Q: What does r²SCAN give for Na3LiO2 (P-4m2)?
A: The electron band mass is 0.42 m_0.

Task: estimate the r2SCAN+rVV10 result for S2Te5Zn7 (R3m).
Answer: calculated electronic band gap 0.80 eV

Q: What does r²SCAN give for rock-salt NSc?
A: The cell volume per atom is 11.5 Å3/atom.
In experiments on it, the volume is 10.94 Å³/atom (diffraction).

Task: estimate the LDA result for AsBiMgO4 (Cm).
Answer: average high-frequency dielectric constant 4.705 and polarization-averaged long-wavelength refractive index 2.169

Task: estimate the r²SCAN result for InRh2Zn (Fm-3m).
Answer: electronic density of states near the Fermi level (within about 0.2 eV) 0.309 states/eV per atom and Fermi velocity averaged over the Fermi surface 7.026 10⁵ m/s

Task: estimate the MACE-MPA-0 (machine-learned potential) result for Al3In4P2Sb5 (R3m) (remark: without LO-TO splitting).
Answer: highest optical phonon frequency at Γ 373 1/cm

Task: estimate the rVV10 result for Br4Ca3PbTe2 (Pm).
Answer: electron band mass 0.44 m_0

Task: estimate the PBEsol result for Co2GeLaP (I4mm).
Answer: electronic density of states near the Fermi level (within about 0.2 eV) 0.683 states/eV per atom, spin polarization near the Fermi level 24.28 %, Voigt–Reuss–Hill shear modulus 70.67 GPa, Young's modulus E in the Hill approximation 178.3 GPa, elastic tensor component C11 238.7 GPa and elastic tensor component C12 66.91 GPa

Task: estimate the HSE06 result for AsB2In2N2Sb (Cm).
Answer: calculated electronic band gap 0.00 eV

Q: What does PBEsol give for MoTa7 (Cmmm) (ε_biax = -2.4% in the (010) plane, all other strains zero) (remark: without LO-TO splitting)?
A: The highest optical phonon frequency at Γ is 219 1/cm.

Q: What does HSE12s give for MnSn4 (Fmmm)?
A: The electronic density of states near the Fermi level (within about 0.4 eV) is 0.435 states/eV per atom and the maximum local spin moment is 4.505 μ_B.

Q: What does PBEsol give for Cd3MgTe4 (P3m1) (uniaxially strained by +1% along [1-100])?
A: The strain energy per atom is 0.393 meV/atom and the tension-positive uniaxial stress is 0.374 GPa.

Task: estimate the r²SCAN result for Ga4Se3S5 (P1) (-2.4% biaxial strain in the (001) plane) (remark: without LO-TO splitting).
Answer: highest optical phonon frequency at Γ 410 1/cm

Q: What does r²SCAN give for LaPdNiZn (R3m)?
A: The cell volume per atom is 19.3 Å3/atom.

Q: What does M06-2X give for Al2AuCuS4 (I-4)?
A: The calculated lowest direct band-gap energy E_dir is 5.350 eV.

Q: What does SevenNet-0 (machine-learned potential) give for F6HgNaRb (P312) (remark: doubtful: the cell is unstable against strain in DFT)?
A: The elastic tensor component C11 is 18.78 GPa, the elastic tensor component C12 is 20.12 GPa, the elastic tensor component C13 is 14.09 GPa, the elastic tensor component C33 is 23.77 GPa and the elastic tensor component C44 is 8.69 GPa.

Task: estimate the optB86b-vdW result for Ti4Zn (I4/mmm) (+1.2% biaxial strain in the (100) plane).
Answer: electronic density of states near the Fermi level (within about 0.2 eV) 1.326 states/eV per atom

Task: estimate the MS0 result for Cr3N2 (R-3m).
Answer: formation energy per atom -0.25 eV atom⁻¹

Q: What does PBEsol give for Cl4CuGa (I-4) (ε_biax = +2% in the (001) plane, all other strains zero)?
A: The calculated lowest direct band-gap energy E_dir is 2.063 eV.

Q: What does SevenNet-0 (machine-learned potential) give for NbPd4Ta3 (I4/mmm)?
A: The Voigt–Reuss–Hill shear modulus is 21.54 GPa, the Young's modulus E in the Hill approximation is 62.37 GPa, the maximum phonon frequency at Γ (simulation cell) is 174.1 1/cm, the ΔH_mix relative to NbPd (P4/mmm) and TaPd (P4/mmm) is -5.541 meV/atom and the Hill-averaged Poisson ratio is 0.448.

Task: estimate the MS0 result for CInOSc (R-3m) (remark: doubtful: the gap is so narrow that the bands may be inverted).
Answer: electron band mass 0.26 m_0

Q: What does PBEsol give for Ga5In3Sb8 (P3m1)?
A: The cell volume per atom is 30.8 Å3/atom.

Q: What does r²SCAN give for BaIrGeO6 (P312) (remark: not the ground state; without LO-TO splitting)?
A: The highest optical phonon frequency at Γ is 727 1/cm.

Q: What does LDA give for 1T-Se2V?
A: The magnetic moment per atom is 0.00 μ_B/atom.